{"compound": "ordered ZnS0.5Se0.5", "space_group": "P3m1", "system": "ε_[11-20] = +1.5%, uniaxial", "method": "DFT-PBE", "lattice constant a [Å]": 3.940, "lattice constant c [Å]": 6.458, "density [g/cm³]": 4.578, "mean distance to the nearest neighbour [Å]": 2.389, "shortest distance from S to its first shell of neighbours [Å]": 2.359, "longest distance from S to its first shell of neighbours [Å]": 2.403}
{"compound": "ordered NiSi0.25Ge0.75", "space_group": "Pm", "system": "ε_biax = +1% in the (100) plane", "method": "DFT-PBEsol", "lattice constant a [Å]": 5.236, "lattice constant b [Å]": 3.433, "lattice constant c [Å]": 5.757, "density [g/cm³]": 7.716, "mean distance to the nearest neighbour [Å]": 2.313, "shortest distance from Ge to its first shell of neighbours [Å]": 2.323}
{"compound": "ilmenite NiTiO3", "space_group": "R-3", "system": "+1.2% biaxial strain in the (0001) plane", "method": "DFT-PBE", "lattice constant a [Å]": 5.126, "lattice constant c [Å]": 13.68, "density [g/cm³]": 4.947, "mean distance to the nearest neighbour [Å]": 1.929, "shortest distance from O to its first shell of neighbours [Å]": 1.894, "longest distance from O to its first shell of neighbours [Å]": 2.128, "lab value": "unstrained NiTiO3 (hexagonal, R-3): density 5 g/cm³ (298 K); unstrained NiTiO3 (R-3): a = 5.028, c = 13.812 Å (powder, X-ray diffraction)"}
{"compound": "ScAlO3", "space_group": "R32", "system": "-1.5% biaxial strain in the (11-20) plane", "method": "DFT-PBEsol", "lattice constant a [Å]": 5.022, "lattice constant c [Å]": 13.36, "density [g/cm³]": 4.040, "mean distance to the nearest neighbour [Å]": 1.936, "shortest distance from O to its first shell of neighbours [Å]": 1.887, "longest distance from O to its first shell of neighbours [Å]": 2.006, "lab value": "unstrained ScAlO3 (perovskite, Pnma): density 4.28 g/cm³"}
{"compound": "In6PAs4Sb", "space_group": "P3m1", "method": "DFT-PBE", "lattice constant a [Å]": 4.398, "lattice constant c [Å]": 21.59, "density [g/cm³]": 5.241, "mean distance to the nearest neighbour [Å]": 2.669, "shortest distance from As to its first shell of neighbours [Å]": 2.662, "longest distance from As to its first shell of neighbours [Å]": 2.689}
{"compound": "GeSi4C4Sn", "space_group": "R3m", "method": "DFT-PBE", "lattice constant a [Å]": 3.296, "lattice constant c [Å]": 42.52, "density [g/cm³]": 4.379, "mean distance to the nearest neighbour [Å]": 1.968, "shortest distance from Si to its first shell of neighbours [Å]": 1.848, "longest distance from Si to its first shell of neighbours [Å]": 1.993}
{"compound": "SrBi2Ta2O9 (strontium bismuth tantalum oxide)", "space_group": "I4/mmm", "system": "ε_biax = -1% in the (001) plane", "method": "DFT (r2SCAN)", "lattice constant a [Å]": 3.872, "lattice constant c [Å]": 24.96, "density [g/cm³]": 8.977, "mean distance to the nearest neighbour [Å]": 2.103, "shortest distance from O to its first shell of neighbours [Å]": 1.889, "longest distance from O to its first shell of neighbours [Å]": 2.301, "lab value": "unstrained SrBi2Ta2O9 (Cmc21): density 8.801 g/cm³ (from XRD lattice parameters); unstrained SrBi2Ta2O9 (I4/mmm): a = 3.927, c = 25.142 Å (diffraction)"}
{"compound": "YScGaN3", "space_group": "Cm", "system": "ε_biax = -1% in the (001) plane", "method": "DFT-PBEsol", "lattice constant a [Å]": 14.18, "lattice constant b [Å]": 3.177, "lattice constant c [Å]": 6.372, "density [g/cm³]": 5.824, "mean distance to the nearest neighbour [Å]": 2.145, "shortest distance from Ga to its first shell of neighbours [Å]": 2.014}